## FeSbO4 (No. 88)
r²SCAN+U results
formation energy: -1.69 eV/atom

## MnP-type ZrTe
PBE results
formation energy: -0.88 eV/atom

## Bi2CuO2Br3 (No. 63)
vdW-DF3-opt2 results
formation energy: -0.97 eV/atom

## TiRhPd2 (No. 123)
r2SCAN results
formation energy: -0.63 eV/atom

## Hf5Ge3C (P63/mcm)
r2SCAN results
formation energy: -0.87 eV/atom

## Pd2Ga (Pnma)
PBE results
formation energy: -0.63 eV/atom
experiment: formation enthalpy = -193 kJ/mol, or -0.667 eV per atom (give or take 0.021, by high-temperature direct synthesis calorimetry)

## ScCoNi2 (No. 194)
r2SCAN results
formation energy: -0.22 eV/atom

## monoclinic NbTe2 (C2/m)
r²SCAN+rVV10 results
formation energy: -0.55 eV/atom

## KTeF7 (No. 63)
r2SCAN results
formation energy: -2.35 eV/atom

## Fe3NiRhIr3 (R3m)
r2SCAN results
formation energy: -0.13 eV/atom

## AgAl2Cl8 (C2/m)
r²SCAN+rVV10 results
formation energy: -1.47 eV/atom

## ScGaF6 (No. 148)
PBE results
formation energy: -3.28 eV/atom